DFT results

Na2MoO4 in Fd-3m, +1% uniaxial strain along [001], other dimensions held by DFT (PBEsol) -> direction-averaged hole mass mh (harmonic mean) 5.808 m0, strain energy per atom 0.381 meV per atom, longitudinal stress in uniaxial tension (+) or compression (−) 0.953 GPa
rhombohedral GdCu₃S₃ in R3̄ by PBE+U -> enthalpy of formation -1.06 eV atom⁻¹
orthorhombic PbZrO₃ in Amm2 by DFT (r2SCAN) -> mean atomic volume 14.7 Å³ per atom [measured: volume 14.36 Å³/atom (diffraction)]
monoclinic InGaAl₂O₆ in Cm, +1.5% biaxial strain in the (100) plane by DFT (PBEsol) -> longest Al–X distance (X = first-shell neighbor) 1.817 Å, relative change in the (100) interplanar spacing -1.770 %
cubic TbAs in Fm3̄m, -0.75% biaxial strain in the (001) plane by DFT (PBEsol) -> density 8.249 g/cm³, average nearest-neighbor distance 2.858 Å, shortest Tb–neighbor distance in the first coordination shell 2.858 Å, longest Tb–X distance (X = first-shell neighbor) 2.882 Å, relative change in the (001) interplanar spacing 0.093 %
hexagonal GaBNP in P6̄m2 by PBE+D3 (remark: without LO-TO splitting) -> maximum zone-center phonon frequency (no LO-TO splitting) 966 cm-1
tetragonal Na₂MgZnAs₂ in P4̄m2, +2% biaxial strain in the (001) plane by GW (G₀W₀@LDA) -> calculated direct band gap 0.966 eV
cubic InP in F4̄3m by DFT (PBEsol) -> calculated bandgap energy 0.62 eV [measured: band gap 1.34 eV (298 K)]
MgAg6Cl8 in Fm-3m, +1.6% biaxial strain in the (110) plane by PET-OMAD-S (machine-learned potential) -> mean atomic volume 21.6 Å³ per atom
hexagonal MoTiSe₄ in P6̄m2 by DFT-LDA -> electronic density of states near the Fermi level (within about 0.2 eV) 0.241 states/eV per atom
tetragonal CuFe₂Co₂Ni₇ in P4̄m2 by vdW-DF-cx -> mean atomic volume 10.6 Å³ per atom
trigonal PbBrI in P3m1, -0.8% biaxial strain in the (0001) plane by DFT-LDA (remark: without LO-TO splitting) -> maximum zone-center phonon frequency (no LO-TO splitting) 135 cm-1